[r²SCAN+rVV10] Ba4GeTe2(112) surface in I-42d, No. 122 (remark: may be polar): surface energy = 0.63 J/m2
[DFT (r2SCAN)] Ti4InAlN2 in Pmmn, No. 59: formation energy = -1.24 eV/atom
[DFT-PBEsol] Y3AuO6 in Cmmm: volume = 14.1 Å³/atom
[hybrid DFT (HSE06)] MgZn2BeTe4 in I-4, No. 82: calculated band gap = 2.84 eV
[DFT (r2SCAN)] W3Al in P4/mmm: shear modulus = 103 GPa, Young's modulus = 274 GPa
[the study of adsorption in HSE06+D4 (starting from r²SCAN's structures)] TiNi2Cu in P63/mmc, (0001) surface (remark: on one of two sides that nearly tie): adsorption energy of OH by HSE06+D4 = -0.07 eV
[DFT (r2SCAN)] β-Ca3N2: density = 2.73 g/cm³, energy above competing phases = 17 meV/atom, cohesive energy = 4.11 eV/atom [measured: Ca3N2 (γ): density = 2.63 g/cm³ (X-ray)]
[r²SCAN+rVV10] Rb2HfTe3 in P2_1/c, No. 14, elements: metals: energy of the cheapest swap of two unlike atoms = 2.13 eV
[r²SCAN+rVV10] NaSrZr2Zn6 in R3m, No. 160: bulk modulus = 36 GPa
[DFT (r2SCAN)] CrB-type YSi: volume = 21.7 Å³/atom
[r²SCAN+rVV10] Y8SiTe7Br2 in P-1: formation energy = -1.62 eV/atom
[hybrid DFT (HSE06)] CoAl7O12 in R-3, No. 148: calculated band gap = 4.85 eV
[DFT (r2SCAN)] TiPt2Zn(001) surface in Pmmn, No. 59: work function = 4.65 eV
[DFT-PBEsol] emplectite (BiCuS2): volume = 21.2 Å³/atom [measured: volume = 21.85 Å³/atom (diffraction)]
[DFT (r2SCAN)] TaNbW2 in Fm-3m, No. 225: density = 15.85 g/cm³, energy above competing phases = 24 meV/atom, cohesive energy = 7.65 eV/atom, states at Fermi level = 0.71 per eV per atom
[DFT (r2SCAN)] Tl2U2O7 in Imma, No. 74: shear modulus = 37 GPa, Young's modulus = 96 GPa
[r²SCAN, from the Fermi surface] Fe5Al6 in Immm: mean plasma frequency = 2.20 eV
[DFT-PBEsol] Sc2HfS4 in Cmmm: density = 4.98 g/cm³, energy above competing phases = 2 meV/atom, states at Fermi level = 0.40 per eV per atom
[DFT (r2SCAN)] PbSi2O5 in Pnma, No. 62: magnetic moment = 0.00 μB/atom
[hybrid DFT (HSE06)] NaDyO2 in R-3m, No. 166 (remark: 4f levels left out): calculated least direct gap = 5.96 eV
[DFT (r2SCAN)] LuTa4Re3Os2(01-12) surface in R-3m, No. 166: surface energy = 3.17 J/m2
[DFT-PBEsol] NaPd3AsP5 in P2_1/c, No. 14: shear modulus = 44 GPa, Young's modulus = 115 GPa
[r²SCAN+U] SrFeSi4O10 in P4/ncc, No. 130: volume = 13.6 Å³/atom
[DFT (r2SCAN)] LaZr2N3 in P6_3/mmc, No. 194: elongation of the equilibrium shape = 1, flatness of the equilibrium shape = 1, mean surface energy of the equilibrium shape = 1.61 J/m², formation energy of a 5 nm particle = -1.631 eV per atom, sphericity of the equilibrium shape = 0.92
[hybrid DFT (HSE06)] Ca5Zn7Mo6O30 in P-1, No. 2: calculated band gap = 4.09 eV
[hybrid DFT (HSE06)] ZnBeSe2 in I-42d, No. 122: calculated least direct gap = 3.60 eV, calculated band gap with spin-orbit coupling = 3.46 eV, density = 4.86 g/cm³, energy above competing phases = 13 meV/atom
[DFT (r2SCAN)] Sc4GeP3 in Pm-3m: formation energy = -1.40 eV/atom
[DFT (r2SCAN)] Sc2Co3Ga(10-13) surface in P6_3/mmc, No. 194: surface energy = 1.94 J/m2
[DFT (r2SCAN)] Gd12Al12O35 in Pm, No. 6: shear modulus = 119 GPa, Young's modulus = 298 GPa
[DFT (r2SCAN)] MgMo6O12(12-32) surface in R-3, No. 148: surface energy = 2.00 J/m2
[DFT (r2SCAN)] Li2GeSe3 in Cmc2_1, No. 36: formation energy = -0.90 eV/atom
[r²SCAN+U+rVV10] Cu7Al2O10 in P-1, No. 2: calculated least direct gap = 1.36 eV